Simulation summary

At the HSE06 level, TiRh3 in R-3m, #166 shows an electronic density of states near the Fermi level (within about 0.4 eV) of 0.595 states/eV per atom. According to GGA-PBEsol, Ag2CdGeSe3S in Cm, #8 has a theoretical band gap of 0.0 eV. According to LDA, MoAg2Cu in I4/mmm has an electronic density of states near the Fermi level (within about 0.2 eV) of 0.980 states/eV per atom and an average band velocity magnitude at E_F of 2.252 10⁵ m/s. At the GGA-PBEsol level, AgIn3P2Se2 in P-4m2, #115 shows a frequency of the lowest Γ-point optical mode (negative values denote imaginary frequencies) of 29.73 cm⁻¹. According to HSEsol+SOC, TaNbRu3 in Cmcm, #63 has an electronic density of states near the Fermi level (within about 0.4 eV) of 0.383 states/eV per atom and a formation energy referenced to the I4/mmm phases of Ta2Ru3 and Nb2Ru3 of -1.131 meV per atom. According to r2SCAN+rVV10, ordered Cd0.2Hg0.6Zn0.2S in R3m, #160 has a ΔH_f of -0.5 eV/atom. At the PET-OMat-S (machine-learned potential) level, Cs2SrMnBr6 in P-3m1, #164 shows a ΔH_f of -1.8 eV/atom. According to HSE06, TiPd in P4/nmm, #129 has a mean atomic volume of 16 Å^3/atom. As measured, TiPd (Pm-3m) has a volume of 16.08 Å³/atom (diffraction). According to SevenNet-0 (machine-learned potential), ZnCu2SnTe3Se in Cm, #8 (remark: without LO-TO splitting) has a highest-frequency Γ mode without LO–TO splitting of 176 cm⁻¹. At the GGA-PBEsol level, Cu2SnTe3 in Imm2 (at 4.5 GPa) (remark: without LO-TO splitting) shows a highest-frequency Γ mode without LO–TO splitting of 218 cm⁻¹. At the LDA level, Hf2ZrMoN4 in Pmmm shows an electronic density of states near the Fermi level (within about 0.2 eV) of 0.407 states/eV per atom. According to optB88-vdW, alpha-PbO in P4/nmm, #129 ((110)-plane biaxial strain: +3%) (remark: without LO-TO splitting) has a highest-frequency Γ mode without LO–TO splitting of 395 cm⁻¹. According to GGA-PBEsol, BaMg2As2O8 in R-3, #148 has a conduction-band effective mass of 0.43 m_e. At the N12 level, PtAu3 in C2/m, #12 shows a mean atomic volume of 17 Å^3/atom. According to optPBE-vdW, TeS in P1, #1 ((001)-plane biaxial strain: -1%) has an energy relative to the unstrained structure of 0.464 meV per atom and a ⟨σ_∥⟩ (tension positive) of -0.210 GPa. According to DD-r2SCANH, Bi4Sb2S3 in P-3m1, #164 (+2.25% biaxial strain parallel to (0001), zero out-of-plane strain) has a theoretical lowest direct band-gap energy E_dir of 0.831 eV.